Calculated properties

tin(II) oxide (Pca21, No. 29), at a pressure of 6 GPa / rVV10 / volume 16.4 Å³ per atom; vs measured: SnO (P4/nmm) at ambient pressure: volume = 17.46 Å³/atom (diffraction)
CrCu2Pd (P4/mmm, No. 123) / r2SCAN+rVV10 / formation energy 0.00 eV per atom
K2SrSiO4 (I-42m, No. 121) / SevenNet-l3i5 (machine-learned potential) / lowest optical phonon at the zone centre (negative if imaginary) 36.89 cm⁻¹
NbSn2 (I4/mcm) / r²SCAN / density 8.139 g/cm³ / mean distance to the nearest neighbour 2.903 Å / lattice constant a 6.956 Å / lattice constant c 5.572 Å / mean distance from the Nb site to its 10 nearest neighbours 2.926 Å; vs measured: NbSn2 (Fddd): density = 8.08 g/cm³
TiRuCoP2 (I-4m2, No. 119), fixed ScRuCoP2 cell / r²SCAN / resistivity times mean free path, ρλ (along c) 9.136 10⁻¹⁶ Ω m²
KBaAs (P63/mmc, No. 194) / optPBE-vdW (remark: without LO-TO splitting) / highest zone-center phonon 144 cm⁻¹
PtPdSi (F-43m, No. 216) / PBEsol / computed band gap 0.00 eV
RbBa2SbO (P4/mmm, No. 123) / SCAN / volume 32.0 Å³ per atom
disodium peroxide (Cmce, No. 64) / r²SCAN / lowest optical phonon at the zone centre (negative if imaginary) 134.6 cm⁻¹ / mean electronic relative permittivity 2.313 / long-wavelength refractive index (mean over directions) 1.521
LiTaRuSi (F-43m, No. 216) / rMS-RPBEl / formation energy -0.47 eV per atom
InGa3AlSb5 (R3m, No. 160) / GAM / bulk modulus 38 GPa
Sr2Sc3InO8 (Cm, No. 8), (100) biaxial strain, ε_∥ = +2.25%, ε_⊥ = 0 / HSE06 / lowest optical phonon at the zone centre (negative if imaginary) 67.30 cm⁻¹
Ag2CdSiSe4 (I-42m), -0.5% uniaxial strain along [001] / HSE06 / computed band gap 1.35 eV
NaAsTe2 (R3m) / PBEsol+D3(BJ) / volume 27.4 Å³ per atom
SnPtS2Te2 (P3m1, No. 156), under biaxial strain of +1% in the (0001) plane / HSE06+D3(BJ) / volume 23.4 Å³ per atom
SiGe4C (P3m1, No. 156), uniaxial [1-100] strain of +2.25% / GFN1-xTB (tight binding) / density of states within about 0.2 eV of the Fermi level 0.144 states/eV per atom / energy relative to the unstrained cell -0.646 meV/atom / uniaxial stress, positive in tension -0.618 GPa
AgSbSn (I4mm) / PBEsol / density of states within about 0.2 eV of the Fermi level 0.423 states/eV per atom / Drude plasma energy (mean over directions) 7.622 eV / Drude plasma energy (in the basal plane) 8.357 eV / Drude plasma energy (along c) 5.884 eV / resistivity times mean free path, ρλ (mean over directions) 9.948 10⁻¹⁶ Ω m² / resistivity times mean free path, ρλ (in the basal plane) 8.794 10⁻¹⁶ Ω m²
ordered InAs0.75Sb0.25 (R3m, No. 160) / AM05 (remark: doubtful: it includes the strain energy of another functional's geometry) / formation energy -0.17 eV per atom
SnGe5P6 (Cm, No. 8), at a pressure of 6 GPa / r2SCAN+D3(BJ) / longest distance from Sn to its first shell of neighbours 2.564 Å / change in volume -10.62 %
Sr2CuZn (R3m, No. 160) / PET-MAD-S 1.6 (machine-learned potential) / volume 33.1 Å³ per atom
CdPbTeO6 (P312, No. 149), fixed CdSnTeO6 cell / r²SCAN (remark: without LO-TO splitting) / highest zone-center phonon 698 cm⁻¹
Ba2ScSbO6 (Fm-3m), +1.5% biaxial strain in the (001) plane / PBEsol / volume 14.0 Å³ per atom
Ga3AlAs4 (P-4m2) / HSE06 / computed smallest direct gap 1.693 eV; vs measured: Ga0.75Al0.25As (alloy, F-43m): band gap = 1.81 eV (film, 300 K, direct, reflectivity)
NaIrTe2 (P-3m1, No. 164) / SG4 / volume 24.7 Å³ per atom